DFT results

crystal & symmetry & system & theory & remark & result & observed \\
\hline
tantalum phosphide (TaP) & P$\bar{6}$m2, hexagonal & using the MoP cell parameters & PBEsol & without LO-TO splitting & highest-frequency Γ mode without LO–TO splitting 428 cm⁻¹ & unstrained TaP (non-centrosymmetric body-centred tetragonal (NbAs type), I41md): highest zone-centre phonon = 410.9 cm⁻¹ (single crystal, 300 K, polarized micro-Raman) \\
cubic strontium magnesium tungstate & - & - & revTPSS & - & computed min. direct gap 2.853 eV & Sr2MgWO6 (I4/m): optical gap = 3.6 eV (at room temperature, from the onset of optical absorption) \\
CuNaCl$_2$ & P4/mmm, tetragonal & - & PBE & doubtful: the gap is so narrow that the bands may be inverted & hole conductivity effective mass (directional harmonic mean) 1.125 m₀ & - \\
TiGeSiO$_6$ & P2, monoclinic & - & PBEsol & - & average electron effective mass 2.84 m₀ & - \\
CsCl-type TiRu & - & - & PBE & - & B$_0$ 215 GPa & - \\
cubic PZO & - & P = 2 GPa & PBE & - & volume per atom 14.5 Å3/atom & PbZrO3 (Pbam) at ambient pressure: volume = 14.27 Å³/atom (100 K, diffraction) \\
sodium iodide (NaI) & Fm$\bar{3}$m, cubic & - & revPBE & - & hole conductivity effective mass (directional harmonic mean) 0.934 m₀ & - \\
Heusler Pd$_2$LiGe & - & - & PW91 & - & density of electronic states g(E) within roughly 0.2 eV on either side of the Fermi level 0.448 states/eV per atom; avg. Fermi velocity v$_F$ 7.188 10⁵ m/s & - \\
In2AlGaSb4 & P3m1 & - & PET-OMAD-S (machine-learned potential) & - & arithmetic mean of the Voigt and Reuss shear moduli 21.76 GPa; Hill Young's modulus E$_H$ 56.17 GPa; single-crystal elastic constant C11 73.50 GPa; single-crystal elastic constant C12 32.38 GPa; single-crystal elastic constant C13 25.43 GPa; single-crystal elastic constant C33 89.64 GPa & - \\
Zr$_3$PbC$_2$Ge$_2$ & Cmm2, orthorhombic & - & TPSS & doubtful: it includes the strain energy of another functional's geometry & formation enthalpy 0.11 eV per atom & - \\
CoCuAl5 & Cm & +2.4% uniaxial strain along [010] & r²SCAN & - & cell parameter a 11.87 Å; b 2.761 Å; unit cell dimension c 6.310 Å; density ρ 4.272 g cm⁻³; mean nearest-neighbour distance 2.514 Å; shortest Al nearest-neighbour distance 2.470 Å & - \\
CsSnF3 & Pm-3m & - & r²SCAN & - & volume per atom 21.3 Å3/atom & CsSnF3 (P21/c): volume = 22.72 Å³/atom (296 K, diffraction) \\